DFT results

Within CHGNet 0.3.0 (machine-learned potential), Pt3Al [Pm-3m] (on the lattice of Pt3In) (remark: without LO-TO splitting) is found to have a top optical phonon of 190 cm⁻¹.
tetragonal MgS3 [P-421m] was studied in PET-OMat-S (machine-learned potential) (remark: doubtful: it relaxed to a cell whose proportions differ from the given one's by over 8%; without LO-TO splitting), where its top optical phonon equals 449 cm⁻¹.
tetragonal ZrHfSi2O8 [I-4m2] (P = 6 GPa) was studied in MACE-MPA-0 (machine-learned potential) (remark: without LO-TO splitting), where its top optical phonon equals 995 cm⁻¹. When ZrHfSi2O8 (alloy, I41/amd) at ambient pressure is measured, the highest zone-centre phonon is 1014 cm⁻¹ (Raman spectroscopy).
cubic IrVSi [F-43m] was studied in PET-OMat-S (machine-learned potential) (remark: without LO-TO splitting), where its top optical phonon equals 310 cm⁻¹.
Within SevenNet-l3i5 (machine-learned potential), tetragonal ordered Hf0.75Ti0.25S2 [P-4m2] (remark: without LO-TO splitting) is found to have a top optical phonon of 370 cm⁻¹.
Within MACE-MPA-0 (machine-learned potential), orthorhombic Zr2CeCaO7 [Imma] (remark: without LO-TO splitting) is found to have a top optical phonon of 742 cm⁻¹.
tetragonal Sn2CGe [P-4m2] (P = 2 GPa) was studied in DFT-r2SCAN (remark: without LO-TO splitting), where its top optical phonon equals 492 cm⁻¹.
orthorhombic MoW2Si6 [C222] (uniaxial strain ∥ [001]: -1.5%, transverse dimensions constant) was studied in DFT-PBEsol (remark: without LO-TO splitting), where its top optical phonon equals 443 cm⁻¹.
monoclinic CoPt [C2/m] was studied in MACE-MPA-0 (machine-learned potential) (remark: without LO-TO splitting), where its top optical phonon equals 221 cm⁻¹.
L12 Pt3Ag [Pm-3m] (+1% biaxial strain in the (110) plane) was studied in EAM (force field) (remark: without LO-TO splitting), where its top optical phonon equals 190 cm⁻¹.
Ga6AlN2As5 [Cm] was studied in PET-OMAD-S (machine-learned potential) (remark: without LO-TO splitting), where its top optical phonon equals 621 cm⁻¹.
Within DFT-PBEsol, BaAlSi [P-6m2] (remark: without LO-TO splitting) is found to have a top optical phonon of 416 cm⁻¹.
orthorhombic Al2InPAs2 [Imm2] (biaxially strained by -1.2% in the (010) plane) was studied in DFT-PBE (remark: without LO-TO splitting), where its top optical phonon equals 419 cm⁻¹.
Within PET-OMAD-S+D3(BJ) (machine-learned potential), a sheet of Al4TeSe2S (+2% uniaxial strain in its plane, at right angles to a shortest lattice vector) (remark: without LO-TO splitting) is found to have a top optical phonon of 452 cm⁻¹.
TiTaRu2 [P4/mmm] (-1% uniaxial strain along [001]) was studied in PET-OMat-S (machine-learned potential) (remark: without LO-TO splitting), where its top optical phonon equals 273 cm⁻¹.
cubic SnK2Cl6 was studied in PET-MAD-S 1.6 (machine-learned potential) (remark: without LO-TO splitting), where its top optical phonon equals 314 cm⁻¹. Measurements on it find a highest zone-centre phonon of 322 cm⁻¹ (powder, Raman spectroscopy).